Calculated properties

According to MACE-MPA-0 (machine-learned potential), SnPb3O4 (I4mm) has a formation energy of -1.3 eV per atom.
According to DFT (r2SCAN), ordered In0.5Ga0.5P (R3m) has an atomic volume of 23 Å³/atom.
According to PBEsol on HSE06 bands with spin–orbit coupling, ordered Si0.5Ge0.5 (R-3m) (-1.5% biaxial strain in the (0001) plane) has an electron mobility (directional average, 300 K) of 980.8 cm² V⁻¹ s⁻¹, an electron mobility (strain-plane average, 300 K) of 891.8 cm² V⁻¹ s⁻¹ and an electron mobility μ⊥ (perpendicular to the strained plane, T = 300 K) of 1159 cm² V⁻¹ s⁻¹.
At the hybrid DFT (HSE06) level, Na3YO3 (Pm-3m) (on the lattice of Na3LaO3) shows a calculated lowest direct band-gap energy E_dir of 2.957 eV.
According to hybrid DFT (HSE06), LuGa2Ge2 (I4/mmm) (on the lattice of LaGa2Ge2) has a DOS within ~0.2 eV of EF of 0.338 states/eV per atom.
At the DFT (r2SCAN) level, Zn4Si3GeN8 (P1) (at 3 GPa) shows a static relative permittivity of 9.
At the SevenNet-0 (machine-learned potential) level, CrFeCoSi (F-43m) (remark: without LO-TO splitting) shows a highest Γ-point phonon frequency of 336 cm⁻¹.
At the PET-MAD-S 1.6 (machine-learned potential) level, ScZr2N3 (Immm) shows a bulk modulus B of 219 GPa.
According to DFT (PBEsol), SrCaAu2Ga2 (P-3m1) (+1.5% uniaxial strain along [1-100], other dimensions held) (remark: without LO-TO splitting) has a highest Γ-point phonon frequency of 206 cm⁻¹.
According to DFT (LDA), RuCu5 (R32) has a DOS within ~0.2 eV of EF of 0.829 states/eV per atom.
According to DFT (PBEsol), NbLiCu4 (F-43m) (on the lattice of NbPdCu4) has a DOS within ~0.2 eV of EF of 0.660 states/eV per atom, a Drude ħω_p (rms average over x, y and z) of 3.091 eV and an orientation-averaged ρλ product of 14.80 10⁻¹⁶ Ω m².
According to SevenNet-l3i5 (machine-learned potential), lithium tetrafluoroaurate (I4/mcm) has an atomic volume of 13 Å³/atom. Measurements on LiAuF4 (C2/c) find a volume of 12.22 Å³/atom (diffraction).
According to DFT (r2SCAN), Pt4Ni6LiAu (I4/mmm) (remark: doubtful) has a formation energy of -0.1 eV per atom.
According to DFT (r2SCAN), Ba3PbZr2O9 (P-3m1) has an atomic volume of 15 Å³/atom.
According to GFN1-xTB (tight binding), PbSe2 (I4/mcm) (+1.5% biaxial strain in the (001) plane) has an atomic volume of 24 Å³/atom.
According to hybrid DFT (HSE06), Au2ZnSiS4 (Pmn21) (-1.2% biaxial strain in the (001) plane) has a calculated Eg of 2.4 eV.
At the optB86b-vdW level, YAuAgAl (F-43m) shows a DOS within ~0.2 eV of EF of 0.392 states/eV per atom and an average band velocity magnitude at EF of 6.865 10⁵ m/s.
At the hybrid DFT (HSE06) level, ZnCu3 (Fm-3m) shows a calculated Eg of 0.0 eV.
According to PBEsol+DMFT, ZrNi2Si2 (I4/mmm) has a maximum PM-phase persistent d-shell moment of 0.059 μB, an instantaneous d-shell moment (maximum over sites) of 0.966 μB and a ratio of the quasiparticle effective mass to the band mass of 1.141.
According to SCAN+rVV10, ordered ZnSn0.5Si0.5O3 (R3) has a calculated Eg of 2.8 eV.
At the MACE-MPA-0+D3(BJ) (machine-learned potential) level, ZnIn2GeO6 (P-3m1) (on the lattice of ZnGa2GeO6) (remark: without LO-TO splitting) shows a highest Γ-point phonon frequency of 688 cm⁻¹.
At the PET-OMat-S (machine-learned potential) level, Y2NiZnSi2 (Pmm2) shows a frequency of the lowest Γ-point optical mode (negative values denote imaginary frequencies) of 112.1 cm⁻¹.
According to hybrid DFT (HSE06), SrPbCu2P2 (P-3m1) has an atomic volume of 20 Å³/atom.
At the rev-vdW-DF2 level, In2MnCdF6 (Fm-3m) (remark: not the ground state) shows a largest atomic spin magnetic moment of 4.487 μB.